Computed values

| crystal | symmetry | case | measured | functional | V/N [Å³/atom] |
|---|---|---|---|---|---|
| Cr3Si-type V₃Ni | - | - | - | r2SCAN+rVV10 | 12.4 |
| triclinic CaAuF₅ | No. 2 | biaxially strained by +0.5% in the (001) plane | - | SevenNet-l3i5 (machine-learned potential) | 18.4 |
| orthorhombic GaB₂Sb₃ | No. 44 | - | - | rVV10 | 22.2 |
| rhombohedral Y₂In₂Se | No. 166 | - | - | PET-OMat-S (machine-learned potential) | 26.3 |
| open-framework Si (Si24) | Cmcm | -1% biaxial strain in the (010) plane | unstrained Si (Fd-3m): volume = 20.02 Å³/atom (300 K, diffraction) | DFT (LDA) | 20.9 |
| trigonal HfMoInN | No. 164 | - | - | MACE-MPA-0 (machine-learned potential) | 16.0 |
| Cs2RbInF6 | R-3 | - | - | SCAN+rVV10 | 20.5 |
| tetragonal ZnHfSb | No. 129 | - | - | DFT-r2SCAN | 21.0 |
| L21 VNi₂Al | - | - | - | SevenNet-0 (machine-learned potential) | 12.1 |
| tetragonal HfVNi₂Ge₄ | No. 99 | - | - | PET-OMat-S (machine-learned potential) | 14.9 |
| orthorhombic MgZn₃Se₃Te | No. 25 | - | - | DFT-PBEsol | 24.6 |
| trigonal KLiHgF₆ | No. 149 | - | - | HSEsol | 15.9 |